Computed values

Li4Sn2H (space group Cmmm) | r²SCAN | volume: 16.5 Å³ per atom
In₂Se₅ (space group C2/m, monoclinic) | HSE06+D3 | net moment: 0.00 μB per atom
Er5CuS4 (space group I4/m) | r2SCAN+rVV10 | density: 8.39 g/cm³ | energy above competing phases: 8 meV/atom | states at Fermi level: 0.25 per eV per atom
Sr₂CaLa₂Zr₃O₁₂ (space group P1, triclinic) | r²SCAN | lattice thermal conductivity along a at 300 K by the Boltzmann equation in r2SCAN: 1.65 W/(m K) | lattice thermal conductivity along b at 300 K by the Boltzmann equation in r2SCAN: 1.69 W/(m K) | lattice thermal conductivity along c at 300 K by the Boltzmann equation in r2SCAN: 1.74 W/(m K) | free path beyond which half of the heat is carried at 300 K by the Boltzmann equation in r2SCAN: 19.1 nm | mean lattice thermal conductivity with one isotope of each element at 300 K by the Boltzmann equation in r2SCAN: 1.69 W/(m K) | share of the heat-carrying phonons' scattering that is by four-phonon collisions at 300 K by the Boltzmann equation in r2SCAN: 23.0 %
Hf2N (space group P42/mnm) | r²SCAN | volume: 15.3 Å³ per atom
tetragonal TlSe | r2SCAN+rVV10 | shear modulus: 15 GPa | Young's modulus: 40 GPa
L12 PuPd₃ | r²SCAN | volume: 17.7 Å³ per atom [measured: volume = 17.17 Å³/atom (diffraction)]
Tl₂Cu₂ZrTe₄ (space group C222, orthorhombic) | HSE06 | calculated band gap: 1.29 eV